Computed values

According to GGA-PBEsol, CoFe (P21/m) has an enthalpy of formation of 0.02 eV per atom.
As measured, TiO2 (I41/amd) has a volume of 11.36 Å³/atom (diffraction). At the rSCAN level, anatase (TiO2) shows a volume per atom of 11.4 Å³/atom.
According to PBE+D3(BJ), InGaPSb (P3m1) (at 6 GPa) has a volume per atom of 25.3 Å³/atom.
According to DFT-LDA, SnPtSe4 (C2/m) (+2.4% biaxial strain in the (100) plane) has a mean density of states in a window of roughly ±0.2 eV centred on E_F of 0.219 states/eV per atom.
At the PET-OMat-S (machine-learned potential) level, Cr3RuAs4 (P2/m) shows a polycrystalline shear modulus in the Voigt-Reuss-Hill approximation of 48.69 GPa and a Young's modulus (Voigt–Reuss–Hill average) of 127.0 GPa.
At the PET-MAD-S 1.6 (machine-learned potential) level, ordered KCl0.75Br0.25 (R-3m) (remark: without LO-TO splitting) shows a highest optical phonon frequency at Γ of 195 cm⁻¹.
At the EAM (force field) level, Ni3Fe (R-3m) (-2% biaxial strain in the (0001) plane) shows a strain energy of 10.86 meV atom⁻¹ and an average in-plane stress (σ_xx + σ_yy)/2 (tensile > 0) of -8.278 GPa.
According to DFT-LDA, Sn4S5Se3 (R3m) (+1.6% biaxial strain in the (0001) plane) has an a of 7.475 Å, a lattice constant c of 18.06 Å, a density of 4.971 g/cm³, a ⟨d_NN⟩ of 2.601 Å, a smallest first-neighbour distance of sulfur of 2.559 Å and a maximum distance from S to its first-shell neighbors of 2.599 Å.
At the MACE-MPA-0+D3(BJ) (machine-learned potential) level, Hf3SnO8 (P-43m) shows a longitudinal sound speed in the polycrystalline material of 5.460 km/s, an aggregate shear-wave velocity V_S of 2.173 km/s and a θ_D from elastic constants of 328.6 K.
Experiment gives unstrained ZnS (zincblende, F-43m) a band gap of 3.68 eV (300 K). At the GW (G0W0@PBE) level, zinc-blende ZnS (F-43m) (+1.5% shear strain between [001] and [110]) shows a calculated bandgap energy of 3.35 eV.
At the GGA-PBE level, Ba2FeTaO6 (P4/mmm) (-2% biaxial strain in the (001) plane) (remark: not the ground state) shows a mean density of states in a window of roughly ±0.2 eV centred on E_F of 0.223 states/eV per atom, a spin polarisation near the Fermi level of -55.09 %, a maximum spin magnetic moment on a single atom of 3.370 μB, a strain energy of 10.70 meV atom⁻¹ and an average in-plane stress (σ_xx + σ_yy)/2 (tensile > 0) of -6.016 GPa.
According to PET-OMAD-S (machine-learned potential), LiAuTe (Fddd) has an incompressibility of 26 GPa.
At the revPBE level, Sr2HfGeO6 (Fm-3m) shows an enthalpy of formation of -2.65 eV per atom.
At the GGA-PBEsol level, PbSiSb2 (R3m) shows a volume per atom of 31.7 Å³/atom.
According to GGA-PBE, TiOHCl (Pmm2) (+0.8% biaxial strain in the (001) plane) has a mean density of states in a window of roughly ±0.2 eV centred on E_F of 0.381 states/eV per atom, a mean Fermi speed of 2.361 10⁵ m/s, a spin polarisation near the Fermi level of -2.52 % and a maximum spin magnetic moment on a single atom of 0.785 μB.
According to GGA-PBEsol, KYHg2Cl8 (Cm) (on the lattice of KYCd2Cl8) has a calculated bandgap energy of 1.73 eV.
At the PET-MAD-S 1.6 (machine-learned potential) level, ordered MgS0.5Te0.5 (P3m1) shows a C44 of 14.22 GPa, a Poisson's ratio (Voigt–Reuss–Hill average) of 0.333, a longitudinal sound speed in the polycrystalline material of 4.603 km/s, an aggregate shear-wave velocity V_S of 2.303 km/s and a θ_D from elastic constants of 254.0 K.
At the r²SCAN level, HfNbWC3 (P3m1) shows a volume per atom of 11.3 Å³/atom.
According to PET-OMat-S+D3(BJ) (machine-learned potential), Cd4Mn2Se3Te3 (Pm) (-2.4% biaxial strain in the (001) plane) has a volume per atom of 29.4 Å³/atom.
At the GGA-PBEsol level, Ba2TiNbO6 (P4/mmm) (remark: without LO-TO splitting) shows a highest optical phonon frequency at Γ of 599 cm⁻¹.
According to HSE06@PBE, Cd2Zr2P3Cl3 (C2/m) (+3% uniaxial strain along [001]) has a calculated bandgap energy of 1.37 eV.
According to PBE+D3(BJ), InAl2As2Sb (Imm2) has a volume per atom of 26.5 Å³/atom.
At the PET-MAD-S 1.6 (machine-learned potential) level, TaNbCN (P3m1) (-1.5% uniaxial strain along [0001]) shows a volume per atom of 13.6 Å³/atom.
At the GLLB-SC level, Se5S (P1) (+2% uniaxial strain along [001]) shows a harmonic mean of the directional hole effective masses of 0.498 m₀.